revPBE gives NdTe<sub>2</sub> [P4/nmm, #129] an energy of formation of -1.2 eV/atom.

r²SCAN gives Ag<sub>2</sub>WO<sub>4</sub> [Pnn2, #34] an energy of formation of -1.4 eV/atom. As measured, Ag2WO4 (phase not stated) has a formation enthalpy of -221.2 kcal/mol (298 K).

vdW-DF3-opt2 gives Zr<sub>5</sub>Ge<sub>3</sub> [P6<sub>3</sub>/mcm, #193] an energy of formation of -0.8 eV/atom.

r²SCAN+D3 predicts that wurtzite AlN [P6<sub>3</sub>mc, #186] has an energy of formation of -1.7 eV/atom. Experiment gives AlN (P63mc) a formation enthalpy of -76.1 kcal/mol, or -1.65 eV/atom (298 K, dissociation pressure).

PBE0 gives BaNd<sub>2</sub>ZnO<sub>5</sub> [I4/mcm, #140] an energy of formation of -2.9 eV/atom.

r²SCAN+D4 gives HfAu2 [I4/mmm] an energy of formation of -0.6 eV/atom.

BLYP predicts that LiBaB<sub>9</sub>O<sub>15</sub> [R-3c, #167] has an energy of formation of -2.7 eV/atom.

r²SCAN+D4 gives fluorite-type LaH2 [Fm-3m] an energy of formation of -0.8 eV/atom. In experiments on it, the formation enthalpy is -207.5 kJ/mol.